Computed values

With PET-OMat-S (machine-learned potential), we obtain for Ge4S3Se [Cmmm] a V/N of 20.8 Å³ per atom.
Calculations on InLiPI [#160] (under 2 GPa pressure) with PBE+D3(BJ) (remark: doubtful) yield a hole effective mass (harmonic mean over directions) of 0.410 m_e.
Measurements on unstrained Ni2SiO4 (Fd-3m) find a volume of 9.30 Å³/atom (296 K, diffraction). With rigid-ion Morse (force field), we obtain for Ni₂SiO₄ [#227] (biaxially strained by -1.2% in the (111) plane) a V/N of 9.3 Å³ per atom.
Calculations on InSc₂N₃ [#164] with LAK yield a V/N of 12.1 Å³ per atom.
Calculations on Al3Te4 [Fd-3m] with PBE yield a wavenumber of the lowest-lying optical phonon at the Brillouin zone centre (negative if imaginary) of 57.79 1/cm.
With SevenNet-l3i5+D3(BJ) (machine-learned potential), we obtain for Ge₂SiN₄ [#11] (biaxially strained by -2.4% in the (010) plane) a V/N of 11.3 Å³ per atom.
With PET-OMAD-S (machine-learned potential), we obtain for WCrO6 [Cmm2] a frequency of the highest optical mode at Γ in the computed cell of 994.9 1/cm.
Calculations on Sc₃GaO₆ [#146] with MACE-MPA-0 (machine-learned potential) yield a V/N of 11.5 Å³ per atom.
Experimentally, unstrained TaScBa2O6 (Fm-3m) has a band gap of 4.66 eV (powder, diffuse reflectance). Calculations on TaScBa₂O₆ [#123] (biaxially strained by +1.5% in the (110) plane) with r2SCAN0 yield a computed minimum direct band gap of 3.500 eV.
With BLYP, we obtain for B20 RuGe a V/N of 15.8 Å³ per atom.
With PBEsol, we obtain for a sheet of MoZrSe₄ (uniaxially strained in-plane by +2%, normal to a shortest lattice vector) a unit-cell edge length a of 3.413 angstrom, a unit cell dimension b of 6.127 angstrom, a mean nearest-neighbour (NN) spacing of 2.572 angstrom, an out-of-plane distance between the outermost atoms of 3.418 angstrom, a shortest center-to-vertex distance in the Zr coordination polyhedron of 2.641 angstrom and a largest Zr–ligand distance in the first coordination shell of 2.726 angstrom.
With PBEsol, we obtain for ordered Ge₁.₅Si₁.₅N₄ [#6] (biaxially strained by -2% in the (010) plane) a computed VBM–CBM gap of 3.43 eV.
Calculations on GeTi₃O₈ [#47] (at the lattice parameters of HfTi₃O₈) with PBEsol yield a hole effective mass (harmonic mean over directions) of 2.053 m_e.
Calculations on Sr₂OCl₂ [#65] (under 6 GPa pressure) with PBEsol (remark: doubtful) yield a hole effective mass (harmonic mean over directions) of 1.887 m_e.
Calculations on Ti6CN5 [C2/m] (-3% biaxial strain in the (001) plane) with PBE yield an electronic DOS in a window of about ±0.4 eV centered on the Fermi energy of 0.364 states/eV per atom, a strain-induced change in total energy of 35.09 meV per atom and a direction-averaged in-plane stress σip (positive for tension) of -20.23 GPa.
With r2SCAN, we obtain for ordered Si₀.₆₂₅Ge₀.₃₇₅ [#215] (under 0.5 GPa pressure) a wavenumber of the lowest-lying optical phonon at the Brillouin zone centre (negative if imaginary) of 107.9 1/cm.
Calculations on PbRuSr₂O₆ [#87] with MACE-MPA-0 (machine-learned potential) (remark: without LO-TO splitting) yield a top zone-centre optical mode of 470 1/cm.
With PET-OMAD-S (machine-learned potential), we obtain for WHfO₅ [#6] (biaxially strained by +1% in the (001) plane) a V/N of 13.8 Å³ per atom.
Calculations on Zr₂HfO₆ [#5] (uniaxial strain ε = -1% along [001]) with PBE yield a largest O–ligand distance in the first coordination shell of 1.963 angstrom and an average lateral strain of 0.436 %.
With PBEsol, we obtain for FeZnLuO₄ [#160] a unit-cell edge length a of 3.365 angstrom, a lattice constant c of 25.03 angstrom, a mass density of 7.312 g/cm³ and a mean nearest-neighbour (NN) spacing of 1.960 angstrom.
With PBEsol, we obtain for B₃P₂Sb [#36] an E_form of -0.06 eV atom⁻¹.
With PBE, we obtain for Pb4S2SeTe [P2/m] (-1.5% biaxial strain in the (001) plane) a largest Pb–ligand distance in the first coordination shell of 3.195 angstrom and a strain perpendicular to the (001) plane of 1.546 %.
With PW91, we obtain for a sheet of SnGeS2Se2 (remark: doubtful) an ionisation energy of 5.80 eV.
With PET-MAD-S 1.6 (machine-learned potential), we obtain for PbLi₃ [#225] a modulus of rigidity (Hill average) of 16.29 GPa, a Young's modulus E in the Hill approximation of 40.66 GPa, a single-crystal elastic constant C11 of 33.88 GPa, a single-crystal elastic constant C12 of 23.34 GPa, a single-crystal elastic constant C44 of 33.08 GPa and a ν (Hill average) of 0.248.